Formula & Space group & System & Functional & Remark & Result & measured \\
\hline
tetragonal AlH5K2 & P4/mmm & - & PET-OMAD-S (machine-learned potential) & - & min. optical phonon freq. at Γ (imag. as negative) 102.6 1/cm & - \\
tetragonal Au2MgMnN2Ni4 & I4/mmm & - & r2SCAN meta-GGA & not the ground state & total magnetic moment per atom 0.37 Bohr magnetons per atom & - \\
cubic Ag3CrSe4 & P-43m & - & r2SCAN meta-GGA & - & atomic volume 29.9 Å³/atom & - \\
tetragonal BeMnO4Zn2 & I-42m & - & r2SCAN+rVV10 & - & atomic volume 10.5 Å³/atom & - \\
Zn2P2O7 & C2/c & - & SevenNet-0 (machine-learned potential) & - & atomic volume 11.8 Å³/atom & volume = 10.96 Å³/atom (diffraction) \\
In4B2As3Sb3 & P3m1 & - & DFT (PBEsol) & - & Debye temperature from elastic wave velocities 178.8 K & - \\
orthorhombic Fe2Ge4IrRuSr2 & C222 & - & optB88-vdW & - & total magnetic moment per atom 0.24 Bohr magnetons per atom & - \\
orthorhombic LuMgNO & Pmma & - & MACE-MPA-0 (machine-learned potential) & - & G_VRH 55.50 GPa; Young's modulus E in the Hill approximation 145.5 GPa; isotropic Poisson ratio (VRH) 0.311; isotropic aggregate V_P 5.397 km/s; transverse acoustic velocity v_T in polycrystalline form 2.825 km/s; Debye temperature from elastic wave velocities 393.3 K & - \\
Hf2ZrTi3Nb3Pd3 & Cmm2 & - & DFT (PBEsol) & - & isotropic aggregate V_P 4.854 km/s; transverse acoustic velocity v_T in polycrystalline form 2.383 km/s; Debye temperature from elastic wave velocities 308.5 K & - \\
hexagonal BCa3O3P & P63/mmc & - & r2SCAN meta-GGA & - & min. optical phonon freq. at Γ (imag. as negative) 83.24 1/cm; mean phonon thermal conductivity κ_ph at a temperature of 300 K 3.438 W m-1 K-1; lattice thermal conductivity perpendicular to the c axis at room temperature 3.301 W m-1 K-1; phonon thermal conductivity along the c-axis at room temperature 3.711 W m-1 K-1; average κ_L at room temperature (isotopically pure) 3.486 W m-1 K-1 & - \\
monoclinic As3CdIn2PSi & Cm & - & PET-OMAD-S (machine-learned potential) & - & K_0 62 GPa & - \\
orthorhombic AsGa3P2 & Pmn21 & lattice fixed to that of Al3P2As & HSE06 hybrid DFT & - & computed energy gap 2.06 eV & - \\